In2GaP2Bi (space group P3m1), -1.5% isotropic strain within the (0001) plane
functional: SevenNet-l3i5 (machine-learned potential)
average volume per atom: 27.8 Å^3/atom

ZrGeSi4N8 (space group R3m)
functional: GFN1-xTB (tight binding)
average volume per atom: 9.7 Å^3/atom

WHf2 (space group Cmmm), under uniaxial strain of +2.4% in the [010] direction
functional: GGA-PBEsol
average volume per atom: 19.1 Å^3/atom

GaN (space group P63/mmc)
functional: MS2
average volume per atom: 9.6 Å^3/atom
expt.: GaN (P63mc): volume 11.52 Å³/atom (diffraction)

Ga3InSc2N6 (space group Cm)
functional: MACE-MPA-0 (machine-learned potential)
average volume per atom: 11.5 Å^3/atom

TiHf2GeO8 (space group Cm), +1% isotropic strain within the (001) plane
functional: GGA-PBEsol
average volume per atom: 13.2 Å^3/atom

Ge3STe2 (space group I4/mmm)
functional: GGA-PBE
average volume per atom: 24.8 Å^3/atom

SnGeSi6 (space group Cm), -0.8% biaxial strain in the (010) plane
functional: GGA-PBE
average volume per atom: 22.3 Å^3/atom

WTiN (space group P3m1), under uniaxial strain of +1.5% in the [0001] direction
functional: PET-OMAD-S (machine-learned potential)
average volume per atom: 12.0 Å^3/atom

W2SeTe3 (space group P3m1), pressurized to 3 GPa
functional: PBE+D3(BJ)
average volume per atom: 22.0 Å^3/atom

NiCoSi4 (space group R-3m)
functional: GGA-PBEsol
average volume per atom: 12.6 Å^3/atom

Pb2SSe (space group P4/mmm), pressurized to 2 GPa
functional: GGA-PBE
average volume per atom: 27.6 Å^3/atom

Ni4Pd8PtCo3 (space group R3m)
functional: EAM (force field)
average volume per atom: 13.4 Å^3/atom

ScAlO3 (scandium aluminate) (space group R-3), pressurized to 4.5 GPa
functional: PET-OMat-S (machine-learned potential)
average volume per atom: 10.1 Å^3/atom
expt.: ScAlO3 (Pnma) at ambient pressure: volume 9.30 Å³/atom (293 K, diffraction)

ZrWSn2S4 (space group P-6m2), +2.25% biaxial strain in the (0001) plane
functional: rev-vdW-DF2
average volume per atom: 22.9 Å^3/atom

K3NaCr2O8 (space group P-3m1), at 6 GPa
functional: r²SCAN
average volume per atom: 13.9 Å^3/atom
expt.: K3NaCr2O8 (P-3m1) at ambient pressure: volume 15.96 Å³/atom (diffraction)

Zn3MgO4 (space group P3m1)
functional: PBEsol+D3
average volume per atom: 11.7 Å^3/atom

InGaN2 (space group P3m1)
functional: GGA-PBEsol
average volume per atom: 13.4 Å^3/atom

SnHfCd4O8 (space group P2/m), pressurized to 2.5 GPa
functional: SevenNet-l3i5 (machine-learned potential)
average volume per atom: 13.1 Å^3/atom

NaNbO3 (sodium niobium oxide) (space group R3m)
functional: GGA-PBEsol
average volume per atom: 12.3 Å^3/atom
expt.: NaNbO3 (Pbcm): volume 11.88 Å³/atom (diffraction)

Al2NP (space group P3m1)
functional: GGA-PBEsol
average volume per atom: 14.9 Å^3/atom

Cu2MgO3 (space group Cmc21)
functional: GGA-PBEsol
average volume per atom: 11.3 Å^3/atom
expt.: Cu2MgO3 (Pmmn): volume 9.94 Å³/atom (diffraction)

LiGaS2 (lithium gallium sulfide) (space group R3m)
functional: GGA-PBE
average volume per atom: 20.5 Å^3/atom
expt.: LiGaS2 (Pna21): volume 20.01 Å³/atom (diffraction)

LiNO3 (lithium nitrate) (space group R3m)
functional: GGA-PBE
average volume per atom: 12.6 Å^3/atom